With r²SCAN+rVV10, we obtain for a (0 0 1) slab of tetragonal Mg₃VS₄ (space group I4/mmm) a surface energy per unit area of 0.7 J/m2.
Calculations on hexagonal VN (vanadium nitride) (space group P6₃/mmc) with DFT (r2SCAN) yield a compression modulus of 272 GPa. In the lab, VN (Fm-3m) shows a bulk modulus of 267.7 GPa (film, from elastic constants measured by line-focus acoustic microscopy).
With r²SCAN+U, we obtain for delafossite copper aluminum oxide (space group R3̄m) (temperature: 300, grain: 20) a r2SCAN+U Boltzmann-transport lattice thermal conductivity κ_l along the highest-κ direction at room temperature of 67.11 W m⁻¹ K⁻¹, a r2SCAN+U BTE mean phonon thermal conductivity at room temperature neglecting phonon-isotope scattering of 60.06 W m⁻¹ K⁻¹, a 4-phonon to total scattering rate ratio τ_4ph⁻¹/τ_tot⁻¹ for heat-carrying modes (phonon BTE, r2SCAN+U, 300 K) of 11.2 %, a mean free path at which the normalized cumulative κ_ph reaches 0.5 at room temperature in r²SCAN+U BTE calculations of 67.2 nm, a lattice thermal conductivity along the a axis at room temperature from the Boltzmann transport equation with r2SCAN+U of 55.24 W m⁻¹ K⁻¹ and a lattice thermal conductivity along the b axis at room temperature (BTE, r2SCAN+U) of 55.24 W m⁻¹ K⁻¹. Experimentally, CuAlO2 (R-3m) has a thermal conductivity of 3.5 W/(m K) (delafossite, 298 K).
With DFT (r2SCAN), we obtain for eta-Hf₃N₂ (space group R3̄m) a formation enthalpy of -1.6 eV/atom.
Calculations on columbite-type nickel metavanadate with r²SCAN+U (remark: the magnetic order is undecided) yield a FM stabilisation energy against the most favourable competing order of 0.0 meV per magnetic atom.
Calculations on a (1 0 1) slab of triclinic SiPO₃N (space group P1) with DFT (r2SCAN) (remark: may be polar) yield a surface energy per unit area of 1.8 J/m2.
With DFT (r2SCAN), we obtain for cubic MgMoO₄ (magnesium molybdate) (space group F4̄3m) a magnetic moment per atom of 0.0 Bohr magnetons per atom.
Calculations on β-MnTe₂O₅ with r²SCAN+U yield a density ρ of 5.21 g/cc and an E_hull (compound itself excluded from the hull) of 13 meV atom⁻¹.